First-principles data

We ran r2SCAN+rVV10 on CaY₄Bi₅ [Immm] and found that its calculated bandgap is 0.00 eV. When CsAgGa₂Cl₈ [P-3] is calculated with HSE, the calculated bandgap is 4.65 eV. We ran HSE on Ho₃Cu₃Sb₄ [I-43d] (remark: 4f levels left out) and found that its calculated bandgap is 0.63 eV. We ran HSE on PtInS [Pmn2₁] and found that its calculated bandgap is 0.00 eV. We ran r²SCAN on Ca₉O₂F₁₄ [P-3] and found that its calculated bandgap is 5.08 eV. We ran HSE on Mg3VH7 [P63/mmc] and found that its calculated bandgap is 0.00 eV. We ran HSE on Zr6Nb2O17 [C2] and found that its calculated bandgap is 4.46 eV. When Ag2AuGa2 [C2/c] is calculated with r²SCAN, the calculated bandgap is 0.00 eV. We ran HSE on Gd₂MgGeO₆ [R-3] and found that its calculated bandgap is 6.65 eV. When NaIn₂I₃ [Immm] is calculated with HSE, the calculated bandgap is 1.99 eV. We ran r²SCAN on Ni6SiB2 [Immm] and found that its calculated bandgap is 0.00 eV. When VPd₄Pt [P2/m] is calculated with r²SCAN, the calculated bandgap is 0.00 eV. When C₅H₁₁N [P2₁/c] is calculated with HSE, the calculated bandgap is 5.72 eV. We ran r²SCAN on AcIrF₇ [P2₁] and found that its calculated bandgap is 0.60 eV. When Na5InO4 [Pbca] is calculated with HSE, the calculated bandgap is 3.25 eV. When CsRbWF6 [P-31c] is calculated with HSE, the calculated bandgap is 2.09 eV. When Ba₂PbWO₆ [C2/m] is calculated with HSE, the calculated bandgap is 2.94 eV. When Rb₃PaPu₂Te₆ [C2/m] is calculated with HSE, the calculated bandgap is 0.46 eV. We ran HSE on Ac₂NCl₃ [Ibam] and found that its calculated bandgap is 4.27 eV. We ran r²SCAN on MoNi₄Rh [C2/m] and found that its calculated bandgap is 0.00 eV. We ran HSE on ordered GeTe₀.₅Se₀.₅ [Pm] and found that its calculated bandgap is 0.20 eV. When Ca2HfTiP4 [P2/m] is calculated with r²SCAN, the calculated bandgap is 0.00 eV. When CuAg₆ [I4/mmm] is calculated with r²SCAN, the calculated bandgap is 0.00 eV. When KZnSeF [P63mc] is calculated with r²SCAN, the calculated bandgap is 2.57 eV. When Al2CO [Pna21] is calculated with HSE, the calculated bandgap is 3.93 eV. We ran HSE on SrSiN2 [Cmce] and found that its calculated bandgap is 3.81 eV. When SrSiN2 (P21/c) is measured, the band gap is 4.2 eV (powder, diffuse reflectance). We ran HSE on Na₂PuBr₅ [Cmcm] and found that its calculated bandgap is 3.50 eV. We ran HSE on Rb₃LiCo₂Br₈ [P-3m1] and found that its calculated bandgap is 4.06 eV. When Er₃AmS₆ [P2₁/m] is calculated with r²SCAN (remark: 4f levels left out), the calculated bandgap is 0.07 eV. We ran r²SCAN on LaAg₃Ga [Cm] and found that its calculated bandgap is 0.00 eV. When La₇PBr₁₂ [R-3] is calculated with r2SCAN+rVV10, the calculated bandgap is 0.06 eV. When Ba₂LaPt₄Sn₃ [P-4m2] is calculated with r²SCAN, the calculated bandgap is 0.00 eV.